Computed values

compound, space group, method, mean atomic volume [Å³ per atom], measured
rhombohedral NaBiTe2, "R-3m, rhombohedral", r²SCAN+rVV10, 32, -
rhombohedral TlAgSb2Te4, "R-3m, rhombohedral", r2SCAN, 31, -
cubic HgUO3, "Pm-3m, cubic", r²SCAN+D4, 15, -
orthorhombic BiAsO4, "Cmcm, orthorhombic", vdW-DF-cx, 15, BiAsO4 (P21/c): volume 13.35 Å³/atom (diffraction)
orthorhombic K2PdSb2, "Cmcm, orthorhombic", r²SCAN+rVV10, 32, -
trigonal PtAu2Al6, "P-3m1, trigonal", r2SCAN, 18, -
orthorhombic Sc2AlSi2, "Immm, orthorhombic", PBEsol, 17, -
monoclinic Hg2WO4, "C2/c, monoclinic", r²SCAN+rVV10, 16, -